orthorhombic CrCs2Cl4 in Cmce, #64 | r²SCAN+U | computed E_gap: 1.7 eV
CsPbIBr2 in P4/mmm | HSE06 | computed Eg^dir: 1.86 eV
orthorhombic PtK2As2 in Cmcm, #63 | r²SCAN+rVV10 | enthalpy of formation: -0.6 eV per atom
monoclinic ReCaN3 in Cc, #9 | r2SCAN | computed Eg^dir: 1.72 eV
Ta4WSiB2 in I4/mcm | PBE | enthalpy of formation: -0.7 eV per atom
orthorhombic RuSb in Pnma, #62, compare: mixture | BEEF-vdW | E_f (BEEF-vdW): -0.074 eV per atom | BEEF-vdW ensemble standard deviation of the formation energy: 0.139 eV per atom | uncertainty in the energy above the competing-phase mixture: 54 meV atom⁻¹ | share of ensemble functionals that energetically favor it over the mixture of competing phases: 13 %
tetragonal Cu3PtHo2Si4 in P-4m2, #115 | r2SCAN | crystal density: 8.71 g cm⁻³ | DOS at EF: 0.289 per eV per atom
åkermanite-type CoSr2Si2O7 | r2SCAN | total magnetic moment per atom: 0.0 μB/atom; vs observed: saturation moment per atom 0.2917 μB (single crystal, in a saturating field, 2 K, high-field magnetization up to 32 T)
YCoO3 in Pnma | PBE | bulk modulus B: 197 GPa
tetragonal TiScGe in I4/mmm, #139, nonmagnetic calculation | r2SCAN | enthalpy of formation: -0.7 eV per atom
Rb3K5S4 in P-43m | HSE06 | computed E_gap: 3.1 eV
orthorhombic Lu2Ba2O5 in Cmcm, #63 | HSE06 | average volume per atom: 16 Å^3/atom